First-principles data

InGaO3 (space group Cm), uniaxial strain ε = +1% along [001]
functional: DFT-LDA
cell volume per atom: 11.8 Å³ per atom
experiment: unstrained InGaO3 (P63/mmc): volume = 11.42 Å³/atom (diffraction)

hexagonal diamond Si, uniaxial strain ε = +1.6% along [0001]
functional: PET-OMAD-S (machine-learned potential)
cell volume per atom: 20.2 Å³ per atom
experiment: unstrained Si (Fd-3m): volume = 20.02 Å³/atom (diffraction)

B2 TiCu
functional: GGA-PBE
electron spin polarization in an energy window around EF: -4.81 %
elastic stiffness constant C12: 112.3 GPa

MoReSe4 (space group P-6m2), at 2 gigapascals
functional: PBE+D3(BJ)
a-axis length: 3.231 Å
c lattice constant: 12.44 Å
mass density: 8.828 g/cc
nearest-neighbor distance averaged over all atoms: 2.521 Å
d_min(Se–first shell): 2.518 Å
longest Se bond length in the first coordination shell: 2.523 Å